How well do first-principles methods describe C2H9N4NaO3S (P-1)?

### Volume
| source | value | notes |
|---|---|---|
| experiment | 10.42 Å³/atom | 296 K, diffraction |
| r2SCAN+rVV10 | 9.66 Å³/atom | calculated |